DFT results

A 2D slab of InGaSe3 (-2% uniaxial strain in its plane, at right angles to a shortest lattice vector) was studied in PET-MAD-S 1.6 (machine-learned potential), where its energy difference ΔE with respect to the unstrained lattice equals 2.422 meV per atom and its 2D uniaxial stress σ (positive in tension) equals -1.481 N/m.
cubic LiCNi3 (Pm-3m) (on the lattice of MgCNi3) was studied in DFT-LDA, where its total magnetic moment per atom equals 0.10 μ_B/atom.
Within GGA-PBE, orthorhombic Ag4AuCuSn2 (Amm2) is found to have a theoretical band gap Eg of 0.00 eV.
orthorhombic CaPbTi2O6 (Amm2) was studied in r²SCAN (remark: doubtful: it includes the strain energy of another functional's geometry), where its enthalpy of formation equals -3.02 eV/atom.
In experiments on Zn (P63/mmc) at ambient pressure, the volume is 15.21 Å³/atom (diffraction). hcp Zn (at 15 GPa) was studied in GGA-PBE, where its cell volume per atom equals 12.9 Å^3/atom.
PbGeTi2O6 (P4/mmm) was studied in PBE+U, where its mh* (harmonic average over directions) equals 0.436 m_e.
Within GGA-PBE, monoclinic ZrTa2W3C6 (Cm) (-1.6% uniaxial strain along [010]) is found to have a cell volume per atom of 11.1 Å^3/atom.
Within DFT-LDA, monoclinic ordered Hf0.75Zr0.25S1.25Se0.75 (Pm) (+3% uniaxial strain along [100]) is found to have an energy difference ΔE with respect to the unstrained lattice of 7.979 meV per atom and a σ_uniaxial (tensile > 0) of 3.933 GPa.
La2PbS4 (I-42d) (+3% uniaxial strain along [110], other dimensions held) was studied in vdW-DF, where its theoretical minimum direct band gap equals 2.327 eV.
rhombohedral CaMnF2I2 (R-3m) was studied in DFT-LDA, where its mh* (harmonic average over directions) equals 1.907 m_e and its maximum spin magnetic moment on a single atom equals 4.879 μB.
Within GGA-PBEsol, orthorhombic Cr4O5 (Cmcm) is found to have a total magnetic moment per atom of 1.49 μ_B/atom.
Experimentally, BaSe (Fm-3m) at ambient pressure has a band gap of 3.6 eV. rock-salt BaSe (Fm-3m) (at 1.5 GPa) was studied in LAK, where its theoretical band gap Eg equals 2.44 eV.
orthorhombic ordered ZrTa0.5Nb0.5N2 (Pmm2) (-1% biaxial strain in the (001) plane) was studied in r²SCAN, where its maximum first-shell N–neighbour separation r_max equals 2.305 Å and its strain perpendicular to the (001) plane equals 0.611 %.
Within RPBE, cubic BaLaFe2O6 (Fm-3m) (spins alternating (111) planes) is found to have a D(E) averaged from about 0.2 eV below to about 0.2 eV above EF of 0.306 states/eV per atom, a maximum spin magnetic moment on a single atom of 3.326 μB and a total energy with respect to the ferromagnetically initialised solution of 127.9 meV per Fe atom.
orthorhombic TiNbGe2 (Cmmm) (at 5 GPa) was studied in GGA-PBE, where its D(E) averaged from about 0.2 eV below to about 0.2 eV above EF equals 0.529 states/eV per atom and its average electron speed at the Fermi level equals 4.195 10⁵ m/s.
A 2D slab of HfSnSe2Te2 (on the lattice of HfTiSe2Te2) was studied in GGA-PBEsol, where its D(E) averaged from about 0.2 eV below to about 0.2 eV above EF equals 0.271 states/eV per atom.
Within BLYP, trigonal MgCo6Si4Ge2 (P3m1) (+2% biaxial strain in the (0001) plane, other dimensions held) is found to have a D(E) averaged from about 0.4 eV below to about 0.4 eV above EF of 0.505 states/eV per atom.
ScGa2AlO6 (Cm) (+4.5% biaxial strain in the (001) plane) was studied in r²SCAN, where its mh* (harmonic average over directions) equals 1.197 m_e.
orthorhombic Fe14CoNi (Cmmm) was studied in GGA-PBEsol, where its cell volume per atom equals 11.0 Å^3/atom.
Within PBE+D3(BJ), monoclinic W2PtS4Se2 (Cm) is found to have a ρ of 8.132 g/cm³, a mean nearest-neighbor separation of 2.406 Å, a lattice constant a of 12.29 Å, a unit cell dimension b of 3.335 Å, a cell parameter along the c axis of 10.27 Å and a conventional-cell β of 124.5 °.
Within GGA-PBE, rhombohedral LaCeH6 (R-3m) (-3.6% biaxial strain in the (11-20) plane) is found to have a D(E) averaged from about 0.2 eV below to about 0.2 eV above EF of 0.882 states/eV per atom, an electron spin polarization in an energy window around EF of 96.18 % and a maximum spin magnetic moment on a single atom of 0.892 μB.
Within rev-vdW-DF2, layered perovskite Sr2MoO4 is found to have a D(E) averaged from about 0.2 eV below to about 0.2 eV above EF of 0.350 states/eV per atom.
hexagonal LiAgB2 (P-6m2) (at 6 GPa) was studied in PBE+D3, where its D(E) averaged from about 0.2 eV below to about 0.2 eV above EF equals 0.144 states/eV per atom.
monoclinic In2Ga5P2Sb5 (Cm) was studied in GGA-PBEsol, where its cell volume per atom equals 27.4 Å^3/atom.
Within GFN1-xTB (tight binding), GeSi4 (R3m) (-0.75% biaxial strain in the (0001) plane) is found to have a mh* (harmonic average over directions) of 0.276 m_e, an energy difference ΔE with respect to the unstrained lattice of 1.382 meV per atom and a mean in-plane stress σ∥ (positive = tensile) of -1.340 GPa.
Within GGA-PBEsol, orthorhombic ordered Cd0.5Zn0.5O (Pmc21) (+0.75% biaxial strain in the (010) plane) is found to have a cell volume per atom of 14.0 Å^3/atom.
CdZnCl2Br2 (Cm) (+2% biaxial strain in the (100) plane) was studied in HSE06@PBE, where its theoretical band gap Eg equals 4.15 eV.
Experimentally, Cu2O (Pn-3m) has a = 4.27 Å (cuprite, 299 K) and a density of 6.14 g/cm³ (298 K). Within GGA-PBE, cubic Cu2O (Pn-3m) is found to have a lattice constant a of 4.292 Å, a ρ of 6.009 g/cm³ and a mean nearest-neighbor separation of 1.859 Å.
Sr2TiVO6 (P4/mmm) (-0.8% biaxial strain in the (100) plane) was studied in GGA-PBE, where its cell parameter along the c axis equals 3.867 Å, its ρ equals 5.210 g/cm³, its mean nearest-neighbor separation equals 2.094 Å, its min. Sr–1NN distance equals 2.743 Å, its maximum first-shell Sr–neighbour separation r_max equals 2.779 Å and its strain perpendicular to the (100) plane equals 0.504 %.
rhombohedral HTaS3 (R3m) (at 2 GPa) was studied in MACE-MPA-0 (machine-learned potential), where its cell volume per atom equals 21.8 Å^3/atom.
A sheet of ZrSnTe4 was studied in r²SCAN, where its D(E) averaged from about 0.2 eV below to about 0.2 eV above EF equals 0.250 states/eV per atom.
hexagonal TaFeGe (P-62m) was studied in GGA-PBEsol, where its D(E) averaged from about 0.2 eV below to about 0.2 eV above EF equals 0.776 states/eV per atom, its electron spin polarization in an energy window around EF equals -1.70 % and its maximum spin magnetic moment on a single atom equals 0.059 μB.